Simulation summary

Calculations on Ga$_{2}$PBi (space group No. 122) with LDA yield an atomic volume of 24.4 A^3/atom.
With PBEsol, we obtain for ScAlN2 (space group P4/nmm) an atomic volume of 9.9 A^3/atom.
Calculations on delta-AuSn (space group P63/mmc) (-0.8% biaxial strain in the (11-20) plane) with PW91 yield an atomic volume of 23.8 A^3/atom. When unstrained AuSn (P63/mmc) is measured, the volume is 22.35 Å³/atom (diffraction).
Calculations on B$_{3}$N$_{2}$As (space group No. 119) (-1% [100] uniaxial strain) with PET-MAD-S 1.6+D3(BJ) (machine-learned potential) yield an atomic volume of 7.9 A^3/atom.
Calculations on ferroelectric lithium metaniobate with PBEsol yield an atomic volume of 10.5 A^3/atom. Experiment gives it a volume of 10.62 Å³/atom (300 K, diffraction).
Calculations on antifluorite sodium monosulfide (under biaxial strain of -3% in the (110) plane) with LDA yield an atomic volume of 21.0 A^3/atom. In experiments on unstrained Na2S (Fm-3m), the volume is 23.39 Å³/atom (diffraction).
With MEAM (force field), we obtain for Li7Mg (space group P-6m2) an atomic volume of 20.6 A^3/atom.
Calculations on InVNAs (space group No. 160) with r²SCAN (remark: doubtful) yield an atomic volume of 17.2 A^3/atom.
Calculations on CsK2Sb (space group Fm-3m) with PBEsol yield an atomic volume of 39.1 A^3/atom.
Calculations on rock-salt barium monoselenide (space group No. 225) (pressurized to 2 GPa) with rev-vdW-DF2 yield an atomic volume of 34.3 A^3/atom. Experiment gives BaSe (Fm-3m) at ambient pressure a volume of 35.94 Å³/atom (diffraction).
Calculations on Hf2CN (space group R-3m) with optB88-vdW yield an atomic volume of 12.1 A^3/atom.
Calculations on cadmium dichloride (CdCl$_{2}$) (space group No. 166) (under biaxial strain of +2.4% in the (0001) plane) with PET-OMat-S+D3(BJ) (machine-learned potential) yield an atomic volume of 25.8 A^3/atom. In experiments on unstrained CdCl2 (R-3m), the volume is 24.94 Å³/atom (diffraction).